| compound | symmetry | case | functional | remark | result | expt. |
|---|---|---|---|---|---|---|
| Th3Ge2 | P4/mbm | - | WC | - | density of electronic states g(E) within roughly 0.2 eV on either side of the Fermi level 0.905 states/eV per atom | - |
| Ti3NiSi4 | Pm | - | r2SCAN meta-GGA | - | density of electronic states g(E) within roughly 0.2 eV on either side of the Fermi level 0.511 states/eV per atom | - |
| Y3GaO6 | Cmc2_1 | [001] axis strained uniaxially by -0.5% | GGA-PBEsol | - | average volume per atom 13.0 A^3/atom | - |
| LaYTa2O8 | P2 | +1.6% uniaxial deformation along [001], cell otherwise fixed | GGA-PBEsol | - | average nearest-neighbour interatomic distance 1.999 angstrom; shortest center-to-vertex distance in the Y coordination polyhedron 2.305 angstrom; largest Y–ligand distance in the first coordination shell 2.580 angstrom | - |
| LiF | Fm-3m | under an applied pressure of 20 GPa | GW (G0W0 from PBE) | - | theoretical electronic band gap 15.93 eV | LiF (Fm-3m) at ambient pressure: band gap = 14.2 eV (single crystal, direct) |
| fluorite-type Al2Cu | - | - | GGA-PBE | - | average volume per atom 16.1 A^3/atom | Al2Cu (I4/mcm): volume = 14.96 Å³/atom (diffraction) |
| CdGeO2Br2 | Pmm2 | under an applied pressure of 6 GPa | PBE+D3 | - | theoretical direct band gap 0.465 eV | - |
| HfNi2Si2 | I4/mmm | (100) plane strained biaxially by +3% | GGA-PBE | - | theoretical electronic band gap 0.00 eV | - |
| WRu3 | Pm-3m | - | BLYP | - | second-order elastic constant C44 188.8 GPa; Poisson's ratio (Hill) 0.279; aggregate compressional wave velocity VP 5.847 km s⁻¹; vt (polycrystal) 3.239 km s⁻¹; Debye temperature from elastic constants 436.0 K | - |
| In2GaAs3 | Imm2 | - | PBEsol+D3 | without LO-TO splitting | maximum zone-center phonon frequency (no LO-TO splitting) 257 cm⁻¹ | - |
| Ba2AlNbO6 | P4/mmm | - | GGA-PBEsol | - | formation enthalpy -3.00 eV atom⁻¹ | - |
| CdI2-type FeBr2 | - | [11-20] axis strained uniaxially by +2% | rev-vdW-DF2 | - | average volume per atom 24.4 A^3/atom | unstrained FeBr2 (P-3m1): volume = 25.63 Å³/atom (293 K, diffraction) |
| ordered Fe2Sb0.5As0.5 | P4mm | - | GGA-PBEsol | - | density of electronic states g(E) within roughly 0.2 eV on either side of the Fermi level 0.949 states/eV per atom; spin polarisation in the vicinity of the Fermi level -49.07 %; largest atomic spin magnetic moment 2.482 Bohr magnetons | - |
| chalcopyrite ZnSiAs2 | I-42d | biaxially strained by -3% in the (001) plane, cell otherwise fixed | GGA-PBEsol | - | softest optical mode frequency at q = 0 (negative if unstable) 62.64 cm⁻¹ | - |
| Al4Te2SeS | P3m1 | under an applied pressure of 1 GPa | PBE+D3(BJ) | - | softest optical mode frequency at q = 0 (negative if unstable) 28.55 cm⁻¹ | - |
| SnGeSiN4 | Pm | +1% uniaxial strain along [100] | HSE06@PBE | - | theoretical direct band gap 2.994 eV | - |